[HSE06] GaSCl (#29): calculated band gap = 4.53 eV
[r2SCAN+U+rVV10] iron monotelluride (#67): net moment = 0.00 μB/atom
[rev-vdW-DF2] TlAuTe (#51): energy of formation = -0.17 eV/atom
[r²SCAN] Eu2AlVO6 (Fm-3m): volume = 10.8 Å³/atom
[r2SCAN+U] MgNi2O5 (P-1): density = 4.71 g/cm³
[r²SCAN] Co2MnCrO6(OH)2 (#1): density = 5.36 g/cm³, energy above competing phases = 39 meV/atom, cohesive energy = 4.68 eV/atom
[an optimally tuned hybrid with spin-orbit coupling] pyrochlore lutetium stannate: calculated band gap = 5.17 eV
[the learned potential PET-MAD, at its own relaxed structure and not DFT's] ThAg2P2 (P-3m1): volume in a learned potential, at its own relaxed structure = 21.08 Å³ per atom, formation energy in a learned potential, at its own relaxed structures = -0.794 eV per atom, energy above rivals in a learned potential, at its own relaxed structures = -30 meV per atom
[r2SCAN+rVV10] ZnMn4S5 (#160): density = 3.57 g/cm³, energy above competing phases = 10 meV/atom, cohesive energy = 4.16 eV/atom
[G₀W₀@r2SCAN] Ba2SrCl6 (#71): calculated excess of the least direct gap over the band gap by G0W0, before the exciton = 0.12 eV
[GGA-PBE] EuIr2As2 (#139): energy of formation = -0.62 eV/atom
[r²SCAN] LaMn2B6 (#71): energy of formation = -0.52 eV/atom
[r²SCAN] MgIrGa (#43): density = 10.66 g/cm³, energy above competing phases = 54 meV/atom, cohesive energy = 4.35 eV/atom, states at Fermi level = 0.10 per eV per atom
[r²SCAN] TaNi6Al (#123): density = 10.14 g/cm³, cohesive energy = 5.34 eV/atom, states at Fermi level = 0.137 per eV per atom
[r2SCAN+rVV10] BaAu2O4 (#88): density = 9.35 g/cm³, cohesive energy = 4.29 eV/atom
[r²SCAN] SrMn4Al8 (#139): energy of formation = -0.26 eV/atom
[r²SCAN] Nb2MnCo2Ga (R-3m): largest atomic moment = 2.85 μB, magnetisation = 0.50 T, size of the spin polarisation at Fermi level = 9 %, lead of parallel spins over the best other order = -49 meV per magnetic atom
[GGA-PBE] GdMgZn (#189): volume = 23.4 Å³/atom
[HSE06] Tl4InAs3 (#7): calculated band gap = 0.00 eV
[r2SCAN+U] CuVF8 (Cmmm): energy of formation = -2.18 eV/atom
[r²SCAN] CeMnRu2Si2 (#65): volume = 16.3 Å³/atom
[r2SCAN+rVV10] cubic perovskite AgNiF3 (Pm-3m): net moment = 0.00 μB/atom
[GGA-PBE] BaRh2B2C (I4/mmm): shear modulus = 47 GPa, Young's modulus = 128 GPa
[PBEsol+DMFT at 600 K with a fixed double counting] LaMnSi3 (#107), double counting: fixed, kelvin: 600: magnetic ions' share of the states at the poorer edge of the gap by DMFT, taken as 0 if there is no gap or a wide band sets it = 0.0 %
[GGA-PBE] LaOS (#139): energy of formation = -2.60 eV/atom
[r2SCAN+rVV10] NaBaP (#189): net moment = 0.00 μB/atom
[r²SCAN] Sr2ZrNbO6 (#14): energy of formation = -3.31 eV/atom
[HSE06] CaMg4SnSb2 (R-3m): calculated least direct gap = 1.61 eV
[r²SCAN] silver chromium thiophosphate (#13): volume = 21.4 Å³/atom; vs experiment: volume = 20.25 Å³/atom (293 K, diffraction)
[r²SCAN] technetium(VI) oxide (#129): energy of formation = -1.45 eV/atom
[HSE06] tetragonal yttrium oxide fluoride: net moment = 0.00 μB/atom
[HSE06] altaite (lead(II) telluride): calculated band gap = 1.15 eV; vs experiment: band gap = 0.29 eV (powder, diffuse reflectance)